First-principles data

formula & space group & method & volume per atom [Å³ per atom] & experiment \\
\hline
Bi3MgO6 & R-3, no. 148 & r²SCAN & 15.2 & - \\
ZnZrNb2O8 & C2/c, no. 15 & HSE06 & 11.5 & - \\
Ba3Pd4As4 & C2/m, no. 12 & r²SCAN & 23.6 & - \\
TiTeSe & P3m1 & r2SCAN+D4 & 25.1 & - \\
SrMgAg2 & Pnma & r²SCAN & 25.5 & - \\
TaNiPt2 & Pmmn, no. 59 & r²SCAN & 14.5 & - \\
Fe4O5 & I4/m, no. 87 & r2SCAN+U & 10.3 & Fe4O5 (Cmcm): volume 9.94 Å³/atom (diffraction) \\
Hf3Cu4Ga4 & Immm, no. 71 & r²SCAN & 15.4 & - \\
GeNb2O6 & Cc, no. 9 & r2SCAN+rVV10 & 12.6 & - \\
Cr2F5 & C2/c, no. 15 & r2SCAN+rVV10 & 12.4 & volume 12.87 Å³/atom (diffraction) \\
YAuGa & Pnma & r²SCAN & 20.6 & - \\
Y3Cu2In3 & P-62m & r2SCAN+rVV10 & 22.6 & - \\
Sc2Mg3Os & P4/mmm & r²SCAN & 21.0 & - \\
Mg2Pd3In & R-3m & r²SCAN & 18.2 & - \\
Ga2Al4O9 & P-3c1, no. 165 & HSE06 & 8.8 & - \\
La2ZnPdO6 & P21/c, no. 14 & r²SCAN & 12.5 & - \\